Computed values

## orthorhombic Zn$_{5}$CdO$_{6}$ (space group Pmm2), +1.6% biaxial strain in the (001) plane
GGA-PBE results
electron effective mass: 0.08 m_0

## orthorhombic Co$_{3}$Ir (space group Cmmm), -3% biaxial strain in the (001) plane
GGA-PBEsol results
density of states within about 0.2 eV of the Fermi energy: 1.365 states/eV per atom
average v$_{F}$: 3.271 10⁵ m/s
spin polarization near E$_{F}$: -14.45 %
largest local magnetic moment (spin contribution): 1.569 μB
total energy per atom referenced to zero strain: 31.94 meV/atom
mean in-plane stress σ$_{∥}$ (positive = tensile): -15.80 GPa

## trigonal ordered Cd$_{0.5}$Zn$_{0.5}$S (space group P3m1), P3m1 order with 12% unlike pairs
Stillinger-Weber (force field) results
E$_{rel}$ (reference: P3m1 ordering, 25% unlike pairs): -0.196 meV/atom

## trigonal Al$_{2}$InSb$_{3}$ (space group P3m1), at 1.5 GPa
HSE06@PBE results
computed smallest valence-to-conduction band gap at the same k-point: 1.546 eV

## trigonal TiO$_{2}$ (space group P3$_{1}$21), +0.5% uniaxial strain along [11-20]
rigid-ion Morse (force field) results
total energy per atom referenced to zero strain: 0.093 meV/atom
tension-positive uniaxial stress: 0.320 GPa

## monoclinic Mo$_{2}$WS$_{6}$ (space group Cm), +0.75% uniaxial strain along [010]
HSE06@PBE results
computed band gap: 1.3 eV

## trigonal MoHfN$_{2}$ (space group P$\bar{3}$m1)
rev-vdW-DF2 results
remark: doubtful
density of states within about 0.2 eV of the Fermi energy: 0.270 states/eV per atom

## sanmartinite (WZnO$_{4}$), -2% biaxial strain in the (100) plane
GGA-PBE results
unit cell dimension a: 4.830 Å
b-axis lattice constant: 5.702 Å
cell length c: 4.879 Å
mass density: 7.743 g/cm^3
average nearest-neighbor distance: 1.887 Å
shortest W–X distance (X in the first shell): 1.811 Å
lab value: WZnO4 (P2/c): a = 4.699, b = 5.729, c = 4.937 Å (single crystal, 293 K, single-crystal X-ray diffraction, on the paper's own axes); unstrained WZnO4 (P2/c): density 7.8 g/cm³ (experimental density)

## orthorhombic CrLuO$_{3}$
PBE0 results
remark: not the ground state
largest local magnetic moment (spin contribution): 2.459 μB
lab value: ordered moment 2.51 μB (for Cr, 4.2 K)

## monoclinic PtNbSe$_{4}$ (space group C2/m)
PBE+D3(BJ) results
density of states within about 0.2 eV of the Fermi energy: 0.628 states/eV per atom

## cubic FeVSi (space group F$\bar{4}$3m)
GGA-PBEsol results
wavenumber of the lowest-lying optical phonon at the Brillouin zone centre (negative if imaginary): 244.8 cm-1

## trigonal ZnPbS$_{2}$ (space group P3m1)
LDA results
heat of formation: -0.6 eV per atom

## Cd5MgS3Se3 (space group P3m1)
PBE+rVV10L results
remark: doubtful: it includes the strain energy of another functional's geometry
heat of formation: -0.7 eV per atom

## monoclinic ordered W$_{0.25}$Mo$_{0.75}$S$_{2}$ (space group Cm)
HSE06@PBE results
computed smallest valence-to-conduction band gap at the same k-point: 1.990 eV

## AgP$_{2}$BiSe$_{6}$, isolated sheet, +1.5% biaxial strain in its plane
PW91 results
ionization potential: 5.7 eV

## ε-FeSi (space group P2$_{1}$3)
PET-OMat-S (machine-learned potential) results
wavenumber of the lowest-lying optical phonon at the Brillouin zone centre (negative if imaginary): 207.9 cm-1

## Hf2Ti2AlN3 (space group P-3m1), +0.75% biaxial strain in the (0001) plane
GGA-PBE results
density of states within about 0.4 eV of the Fermi energy: 0.293 states/eV per atom

## BaSrTi2O6 (space group Cm), +3.6% shear strain between [100] and [010]
GGA-PBE results
computed smallest valence-to-conduction band gap at the same k-point: 2.637 eV
lab value: BaSrTi2O6 (alloy, Pm-3m): smallest direct gap 3.96 eV (film, optical transmittance)

## rhombohedral ordered AlP$_{0.5}$As$_{0.5}$ (space group R3m)
PBE+D3(BJ) results
directional harmonic mean hole mass ⟨1/m$_{h}$*⟩⁻¹: 0.287 m_0
G$_{VRH}$: 45.09 GPa
modulus of elasticity (Hill average): 113.7 GPa
elastic constant C$_{11}$: 148.4 GPa
elastic constant C$_{12}$: 49.62 GPa

## rhombohedral Cu$_{2}$S (space group R$\bar{3}$m)
PBE+D3 results
average volume per atom: 19 Å³/atom
lab value: Cu2S (P43212): volume 15.02 Å³/atom (diffraction)

## rhombohedral Be$_{2}$KBO$_{3}$F$_{2}$ (space group R32)
GGA-PBEsol results
remark: without LO-TO splitting
top zone-centre optical mode: 1298 cm-1

## monoclinic Al$_{2}$Ga$_{2}$Ba (space group C2/m)
SevenNet-l3i5 (machine-learned potential) results
heat of formation: -0.4 eV per atom

## NiCu4 (space group C2/m), +1% biaxial strain in the (100) plane
PET-MAD-S 1.6 (machine-learned potential) results
average volume per atom: 11 Å³/atom

## monoclinic ordered Ga$_{0.5}$Al$_{1.5}$BP$_{3}$ (space group Cm), -4.5% biaxial strain in the (100) plane, other dimensions held
HSE06@PBE results
computed band gap: 1.3 eV